Calculated properties

OFR2 predicts that NiTi (space group P31m) (at 4 GPa) has a net spin moment of 0.2 μB per atom.

DFT (LDA) gives NiO (space group Pm-3m) (remark: not the ground state) a net spin moment of 1.0 μB per atom.

DFT (LDA) gives Co7Pt (space group Fm-3m) (biaxial ε_∥ = +3%, (001) plane) a net spin moment of 1.5 μB per atom.

DFT (r2SCAN) predicts that FeCoNi6B4 (space group Amm2) (at 4 GPa) has a net spin moment of 0.4 μB per atom.

DFT (r2SCAN) gives MnPd2Ga (space group Fm-3m) a net spin moment of 1.1 μB per atom.

DFT-PBEsol predicts that NbW4CrN6 (space group P-6m2) (spins alternating (0001) planes) has a net spin moment of 0.0 μB per atom.

Measurements on BaFeO3 (Pm-3m) find a saturation moment per atom of 0.7 μB (cubic perovskite, powder, in a saturating field, magnetisation). SCAN gives cubic BaFeO3 a net spin moment of 0.8 μB per atom.

WC predicts that Cd2Fe3Ge (space group R-3m) has a net spin moment of 1.0 μB per atom.